* Cs3Tb3PuS8 (R-3m): r2SCAN+rVV10 atomic volume 31 Å^3/atom
* LaMgZn₂ (Fm3̄m, no. 225): r²SCAN atomic volume 22 Å^3/atom
* BaNi4As2 (Cmmm): r²SCAN atomic volume 17 Å^3/atom
* Cs₃Cu₂NpBr₉ (P3̄m1, no. 164): r2SCAN+U+rVV10 atomic volume 33 Å^3/atom
* BiSn₄Se₅ (I4, no. 79): r2SCAN+rVV10 atomic volume 27 Å^3/atom
* Y₄Ga₃Sn (Pmm2, no. 25): r²SCAN atomic volume 25 Å^3/atom
* AgHg₃Cl₈ (P1̄, no. 2): r2SCAN+rVV10 atomic volume 26 Å^3/atom
* K₂Bi₈Se₁₃ (C2/m, no. 12): r2SCAN+rVV10 atomic volume 30 Å^3/atom
* Tl₃SrGa₃I₈ (R3̄m, no. 166): r2SCAN+rVV10 atomic volume 40 Å^3/atom
* Mg₂ZnIrO₆ (R3, no. 146): r²SCAN atomic volume 10 Å^3/atom
* YFeGe₃ (I4mm, no. 107): r²SCAN atomic volume 18 Å^3/atom
* Ca₅Au₄Bi (P4/mmm, no. 123): r²SCAN atomic volume 25 Å^3/atom
* Sr₂Au₃Ga₄Si₂ (Cmmm, no. 65): r²SCAN atomic volume 21 Å^3/atom
* SrLa₅ (P4/mmm, no. 123): r²SCAN atomic volume 41 Å^3/atom
* Ba(NH3)(BH4)2 (Pnma): r²SCAN atomic volume 10 Å^3/atom
* NaNbO3 (Pna21): r²SCAN atomic volume 12 Å^3/atom [expt.: NaNbO3 (Pbcm): volume = 11.88 Å³/atom (diffraction)]
* La₃Co₃Bi (P2₁/m, no. 11): r²SCAN atomic volume 26 Å^3/atom
* RbCmSiS₄ (Pnma, no. 62): r2SCAN+rVV10 atomic volume 26 Å^3/atom
* W₃Al₄Ge₂ (C2, no. 5): r²SCAN atomic volume 15 Å^3/atom
* YSI (Pmmn, no. 59): r2SCAN+rVV10 atomic volume 34 Å^3/atom
* Ba₂GeTe₅ (Pnma, no. 62): r2SCAN+rVV10 atomic volume 35 Å^3/atom
* CoGaCr₂O₆ (R3, no. 146): r2SCAN+U atomic volume 9 Å^3/atom
* Ba₄Sr₃Ca (C2/m, no. 12): r²SCAN atomic volume 60 Å^3/atom
* Sr₂ZnSnSe₅ (Cmc2₁, no. 36): r2SCAN+rVV10 atomic volume 26 Å^3/atom
* Sr₆Bi₂NSe (P2₁/c, no. 14): r2SCAN+rVV10 atomic volume 33 Å^3/atom
* FrGdTe4 (P4/nbm): r2SCAN+rVV10 atomic volume 38 Å^3/atom
* BaPdPtIn₅ (Imm2, no. 44): r²SCAN atomic volume 24 Å^3/atom
* Sr₃Ca₁₂Mg (P4/mmm, no. 123): r²SCAN atomic volume 44 Å^3/atom
* CeNi12B6 (Cmc21): r²SCAN atomic volume 10 Å^3/atom [expt.: volume = 10.35 Å³/atom (diffraction)]
* Hf₂ZrPd₃ (Cmmm, no. 65): r²SCAN atomic volume 18 Å^3/atom
* BaGaPaO₅ (C2/c, no. 15): r²SCAN atomic volume 17 Å^3/atom
* C₈H₉NO₉Zn (P1̄, no. 2): r2SCAN+rVV10 atomic volume 9 Å^3/atom